First-principles data

Experimentally, Ir3Si (I4/mcm) has a formation enthalpy of -36.7 kcal/mol, or -0.398 eV/atom (298 K). With DFT (PBE), we obtain for Ir3Si (Pm-3m) a formation enthalpy of -0.2 eV/atom.
When VP (P63/mmc) is measured, the formation enthalpy is -255.2 kJ/mol (298 K). With DFT (PBE), we obtain for NiAs-type vanadium phosphide (P63/mmc) a formation enthalpy of -0.8 eV/atom.
With DFT (PBE), we obtain for A15 Nb3Ga a formation enthalpy of -0.2 eV/atom.
With PET-OMat-S (machine-learned potential), we obtain for LaAl2Ge2 (P-3m1) a formation enthalpy of -0.5 eV/atom.
With DFT (PBEsol), we obtain for TiNb2Ru3 (P4/mmm) a formation enthalpy of -0.4 eV/atom.
With DFT (PBEsol), we obtain for Na7LiSe4 (P-43m) a formation enthalpy of -1.1 eV/atom.
Calculations on NbSiC2 (P3m1) with PET-OMat-S (machine-learned potential) yield a formation enthalpy of 0.1 eV/atom.
With DFT (PBEsol), we obtain for BaMg2SbAs (C2/m) a formation enthalpy of -0.9 eV/atom.
Calculations on Ti2TaAl5 (P4/mmm) with DFT (r2SCAN) yield a formation enthalpy of -0.4 eV/atom.
Calculations on W3Nb (Pm-3m) with DFT (r2SCAN) yield a formation enthalpy of 0.6 eV/atom.
With DFT (LDA), we obtain for In3BSb4 (P-43m) a formation enthalpy of 0.1 eV/atom.
Calculations on HfCu2In (Fm-3m) with MS2 (remark: doubtful: it includes the strain energy of another functional's geometry) yield a formation enthalpy of -0.2 eV/atom.
With DFT (LDA), we obtain for HfRh2In (Fm-3m) a formation enthalpy of -0.8 eV/atom.
With DFT (r2SCAN), we obtain for TiMoGe (P3m1) a formation enthalpy of 0.0 eV/atom.
With AM05, we obtain for WGeSi (I4mm) a formation enthalpy of -0.2 eV/atom.
With MACE-MPA-0 (machine-learned potential), we obtain for Ti2HfCN2 (I4/mmm) a formation enthalpy of -1.5 eV/atom.
With PET-MAD-S 1.6 (machine-learned potential), we obtain for NbAl2Ir (P4/mmm) a formation enthalpy of -0.6 eV/atom.
Calculations on CsRbO6Br2 (R3m) with WC yield a formation enthalpy of -0.9 eV/atom.
With DFT (PBEsol), we obtain for RuWN (P4/nmm) a formation enthalpy of -0.1 eV/atom.
Measurements on Zn3Au (Pm-3n) find a formation enthalpy of -93.8 kJ/mol (298 K). With PET-OMAD-S (machine-learned potential), we obtain for Zn3Au (Fm-3m) a formation enthalpy of -0.1 eV/atom.
With SCAN, we obtain for Pb2CdS2Se (P-3m1) (remark: doubtful: it includes the strain energy of another functional's geometry) a formation enthalpy of -0.6 eV/atom.
When Cu3Sn (phase not stated) is measured, the formation enthalpy is -8 kcal/mol (298 K). Calculations on Cu3Sn (Pm-3m) with DFT (r2SCAN) (remark: doubtful: it includes the strain energy of another functional's geometry) yield a formation enthalpy of 0.1 eV/atom.
With vdW-DF, we obtain for Al2PAs (R-3m) a formation enthalpy of -0.3 eV/atom.
Measurements on ScPt3 (Pm-3m) find a formation enthalpy of -380 kJ/mol. With optB88-vdW, we obtain for L12 ScPt3 a formation enthalpy of -1.1 eV/atom.